When the (130) surface of Sr3Co2Ni4P6 (Immm) is calculated with r2SCAN meta-GGA, the work function φ is 3.74 eV.
We ran r2SCAN meta-GGA on hexagonal AlB3Ga2 (#194) and found that its E_f is 0.37 eV/atom.
When trigonal Sb2SnTeZn2 (#156) (start: r²SCAN) is calculated with G0W0's levels and their symmetry (from r2SCAN, with HSE06's spin-orbit coupling), the class margin from G₀W₀ quasiparticle energies is 0.34 eV and the signed inversion gap at the G0W0 level (negative when bands are inverted) is -0.34 eV.
When triclinic PtSe5Y2 (#2) is calculated with r2SCAN+rVV10, the magnetic moment is 0.00 Bohr magnetons per atom.
When monoclinic CuF8Mo2 (#10) is calculated with r2SCAN+U, the D_calc is 4.34 g/cm³ and the energy relative to competing phases is 78 meV atom⁻¹.
We ran r2SCAN meta-GGA on the (001) surface plane of orthorhombic BaTe4Y2 (#62) and found that its surface energy is 0.50 J/m2.
When F3Fe (R-3c) is measured, the bulk modulus is 12 GPa (powder, high-pressure energy-dispersive X-ray diffraction). We ran r2SCAN+U on orthorhombic F3Fe (#63) and found that its K0 is 51 GPa.
When trigonal FNW (#143) is calculated with r2SCAN meta-GGA, the highest magnetic moment on any atom is 0.61 μB, the volume magnetization μ0M is 0.00 T and the spin polarization ratio at the Fermi energy (absolute value) is 32 %.
We ran r2SCAN+U+rVV10 on monoclinic Fe3In4MnO12 (#11) and found that its D_calc is 6.21 g/cm³ and its energy relative to competing phases is 7 meV atom⁻¹.
We ran r2SCAN meta-GGA on triclinic Ge3N4W (#2) and found that its D_calc is 7.16 g/cm³, its energy relative to competing phases is 20 meV atom⁻¹, its crystal binding energy relative to isolated atoms is 5.09 eV/atom and its electronic DOS g(EF) is 0.04 per eV per atom.
When monoclinic Ba3P4Sb2 (#14) is calculated with r2SCAN meta-GGA, the calculated smallest direct gap is 0.69 eV.
We ran r2SCAN meta-GGA on monoclinic MoO6Tl2 (#13) and found that its E_f is -1.36 eV/atom.
We ran DFT (PBEsol) on orthorhombic CFe3Si (#63) and found that its D_calc is 7.03 g/cm³, its energy relative to competing phases is 56 meV atom⁻¹ and its electronic DOS g(EF) is 0.38 per eV per atom.
We ran r2SCAN meta-GGA on BeSc2SiO6 (P21/c) and found that its E_f is -3.25 eV/atom.
We ran r2SCAN meta-GGA on MnCoAl2 (P42/mmc) and found that its volume is 12.5 Å³ per atom.
When monoclinic AlCdF7Sr (#15) is calculated with r2SCAN meta-GGA, the calculated smallest direct gap is 5.88 eV.
We ran r2SCAN+rVV10 on rhombohedral InSbTe3 (#160) and found that its E_f is -0.26 eV/atom.
When triclinic CrFe3Li4Ni2O10 (#2) is calculated with r2SCAN+U, the calculated smallest direct gap is 2.78 eV.
When trigonal GeSb4Se4 (#164) is calculated with r2SCAN+D4, the volume is 27.9 Å³ per atom.
We ran r2SCAN+U on cubic Cu3O4Tl (#225) and found that its highest magnetic moment on any atom is 0.58 μB, its volume magnetization μ0M is 0.00 T and its min(E_non-FM) − EFM is -67 meV per magnetic atom.
When trigonal Co9Ni3ScSn9Zr8 (#157) is calculated with r2SCAN meta-GGA, the volume is 17.6 Å³ per atom.
We ran BEEF-vdW against the same mixture relaxed again on monoclinic SiTa4 (#11) (compare: mixture) and found that its ΔE vs. competing-phase mixture (BEEF-vdW) is 15 meV atom⁻¹.
When rhombohedral In2MgSb2 (#166) is calculated with r2SCAN+rVV10, the K0 is 45 GPa.
When orthorhombic Cu3InO6 (#65) is calculated with spin-polarised G0W0 from HSE06 (with r2SCAN+U's spin-orbit coupling added), the conduction band edge spin splitting (HSE06+G0W0 with SOC) is 0.00 eV, the HSE06+G0W0 band gap with spin-orbit coupling is 2.16 eV and the HSE06+G0W0+SOC energy of the lowest empty d level relative to the conduction band minimum is 0.00 eV.